DFT results

| compound | symmetry | system | functional | remark | result | experimental value |
|---|---|---|---|---|---|---|
| TiNbVN3 | P-6m2 | P-6m2 order with 14% unlike pairs | DFT-PBE | - | formation energy -1.2 eV per atom | - |
| TaV2W3 | Cmmm | - | DFT-PBEsol | doubtful: the k-mesh, or the interpolation on it, may be too coarse | DOS near E_F (about ±0.2 eV) 0.817 states/eV per atom | - |
| tetragonal Zr₂TiHfO₈ | P-42m | +3% uniaxial strain along [001], other dimensions held | DFT-PBEsol | doubtful | hole eff. mass (directional harmonic avg.) 2.719 mₑ | - |
| rhombohedral SnGeSeTe | R3m | - | PET-OMAD-S (machine-learned potential) | doubtful: it includes the strain energy of another functional's geometry | formation energy -0.2 eV per atom | - |
| rhombohedral SnZn₂GeO₆ | R3 | - | DFT-PBE | - | density 6.235 g cm⁻³; average nearest-neighbor distance 1.974 Å; a-axis lattice constant 5.227 Å; lattice constant c 14.12 Å; average of the 6 shortest interatomic distances from the Zn site 2.196 Å | - |
| monoclinic Ti₃SrBa₂O₉ | Pm | +0.8% biaxial strain in the (001) plane | DFT-PBE | doubtful | hole eff. mass (directional harmonic avg.) 1.264 mₑ | - |
| tetragonal barium titanate | - | -1% uniaxial strain along [100] | DFT-r2SCAN | - | density 5.978 g cm⁻³; average nearest-neighbor distance 2.080 Å; maximum first-shell bond length around oxygen 1.998 Å; strain averaged over the two transverse directions 0.442 % | unstrained BaTiO3 (tetragonal, P4mm): density = 6.02 g/cm³ (calculated from crystal structure) |
| orthorhombic NiNa₂O₂ | Immm | +3% uniaxial strain along [100] | PET-MAD-S 1.6 (machine-learned potential) | - | atomic volume 12 Å³ per atom | unstrained NiNa2O2 (Cmc21): volume = 11.84 Å³/atom (diffraction) |